Computed values

1. NiSi (Pmmn), +2.4% biaxial strain in the (001) plane: DFT-PBE longest distance from Ni to its first shell of neighbours 2.714 Å, strain normal to the (001) plane -1.173 %
2. trigonal V2Se3Te (No. 156): r²SCAN+rVV10 (remark: doubtful: it includes the strain energy of another functional's geometry) energy of formation -0.71 eV per atom
3. Mo6SbS8 (R-3): CHGNet 0.3.0 (machine-learned potential) volume 18.9 Å³ per atom
4. tetragonal SnGeS2 (No. 123): PET-OMAD-S (machine-learned potential) bulk modulus 68 GPa
5. CaLaPd4Ge4 (C2/m), -1.5% uniaxial strain along [010]: DFT-PBEsol longest distance from Ge to its first shell of neighbours 2.544 Å, mean transverse strain 0.475 %
6. hexagonal VZr2N (No. 194), lattice parameters set to Zr2AlN values: DFT-PBE net moment 0.38 μB per atom
7. orthorhombic InScY2N4 (No. 67): PET-OMat-S+D3(BJ) (machine-learned potential) volume 13.2 Å³ per atom
8. monoclinic Mg2BrCl3 (No. 8): HSE06@PBE calculated band gap 6.17 eV
9. GdPt3B (P6/mmm): PBE+U largest spin moment on one atom 6.960 μB
10. tetragonal TaO2F (No. 131), at 6 GPa: PET-MAD-S 1.6 (machine-learned potential) volume 14.5 Å³ per atom
11. hexagonal AlBNAs (No. 187): PBE+D3 volume 15.7 Å³ per atom
12. MgZnO2 (P3m1), -1% uniaxial strain along [0001]: DFT-PBE calculated smallest direct gap 1.838 eV [experimental value: MgZnO2 (alloy, P63mc): band gap = 4.5 eV (film)]
13. orthorhombic Hg3CdMgTe5 (No. 44): PET-OMat-S (machine-learned potential) volume 36.3 Å³ per atom
14. Gd2Cd3Bi4 (Cmce): PBE+U largest spin moment on one atom 7.000 μB
15. 6H-SiC (P63mc), +1.6% biaxial strain in the (0001) plane, other dimensions held: mBJ (remark: doubtful: the result may have an error that comes from the set-up or the analysis) hole mass (harmonic mean over directions) 0.601 m_e [experimental value: unstrained SiC (6H, P63mc): hole mass = 1 m_e]
16. NbHf3O8 (P2/m), +1% uniaxial strain along [010]: DFT (r2SCAN) lattice constant a 4.817 Å, lattice constant b 3.195 Å, lattice constant c 9.608 Å, density 8.492 g/cm³, mean distance to the nearest neighbour 2.058 Å, shortest distance from Hf to its first shell of neighbours 2.061 Å
17. monoclinic PtNbS4 (No. 10): PET-OMAD-S (machine-learned potential) (remark: doubtful: it includes the strain energy of another functional's geometry) energy of formation -0.62 eV per atom
18. orthorhombic Sn3Cs4S3 (No. 42): DFT (r2SCAN) (remark: doubtful) density of states within about 0.2 eV of the Fermi level 0.293 states/eV per atom
19. orthorhombic TaScLa2O7 (No. 65): DFT-PBE lattice constant a 7.505 Å, lattice constant b 10.98 Å, lattice constant c 3.885 Å, density 6.389 g/cm³, mean distance to the nearest neighbour 2.151 Å
20. rhombohedral NiPtTe2 (No. 160), ε_biax = +0.75% in the (0001) plane: PBE+D3(BJ) lattice constant a 3.910 Å, lattice constant c 18.76 Å, density 10.21 g/cm³, mean distance to the nearest neighbour 2.547 Å, shortest distance from Pt to its first shell of neighbours 2.596 Å, longest distance from Pt to its first shell of neighbours 2.617 Å
21. Ga3SbS4 (I4/mmm), -4.5% biaxial strain in the (001) plane: DFT (r2SCAN) (remark: doubtful) density of states within about 0.2 eV of the Fermi level 0.305 states/eV per atom
22. tetragonal HgCdSe2 (No. 115): PBE0 calculated smallest direct gap 1.196 eV
23. trigonal Al2GaInS6 (No. 164): MACE-MPA-0 (machine-learned potential) (remark: without LO-TO splitting) top optical phonon 453 cm⁻¹
24. monoclinic Bi2SeTe2 (No. 8): DFT (r2SCAN) (remark: doubtful: it includes the strain energy of another functional's geometry) energy of formation -0.21 eV per atom [experimental value: Bi2SeTe2 (R-3m): formation enthalpy = -101.6 kJ/mol (powder, 298 K, EMF of concentration cells)]